Q: What does DFT (PBEsol) give for Mo2TiSi6 [No. 21]?
A: The density of states within about 0.2 eV of the Fermi level is 0.389 states/eV per atom.

Task: estimate the MACE-MPA-0 (machine-learned potential) result for PtPbCSn [No. 156] (remark: without LO-TO splitting).
Answer: top optical phonon 492 cm-1

Task: estimate the MACE-MPA-0 (machine-learned potential) result for InZnScO4 [No. 160] (remark: without LO-TO splitting).
Answer: top optical phonon 561 cm-1

Q: What does PET-OMat-S (machine-learned potential) give for SnGeTe2 [P4/mmm]?
A: The volume is 30.1 Å³/atom.

Task: estimate the DFT (PBE) result for ReMoC2Se2 [No. 10] (using the MoCrC2Se2 cell parameters).
Answer: calculated band gap 0.00 eV

Q: What does DFT (PBE) give for BCT-ZnO?
A: The lowest optical phonon at the zone centre (negative if imaginary) is 54.37 cm⁻¹.

Q: What does DFT (PBEsol) give for AlScGa2O6 [No. 1] ((100)-plane biaxial strain: +0.5%)?
A: The mean electron mass is 0.34 m_e.

Q: What does PET-OMat-S (machine-learned potential) give for cubic InN (-3% biaxial strain in (001), no Poisson relaxation) (remark: without LO-TO splitting)?
A: The top optical phonon is 488 cm-1.
Measurements on InN (F-43m) find a highest zone-centre phonon of 457 cm⁻¹ (film, Raman scattering).

Task: estimate the PET-MAD-S 1.6 (machine-learned potential) result for Pb2Si2CGe3 [No. 35].
Answer: energy of formation 0.41 eV/atom

Q: What does r²SCAN+rVV10 give for PbSbS2Br [No. 12]?
A: The energy of formation is -0.69 eV/atom.

Task: estimate the r²SCANh result for HfZrTi2O8 [Imm2] (+1.6% biaxial strain in the (001) plane).
Answer: calculated band gap 3.65 eV

Q: What does DFT (PBE) give for NiFe3B2 [No. 42] (+3.6% shear, axes [100] and [010])?
A: The net moment is 1.05 μB/atom.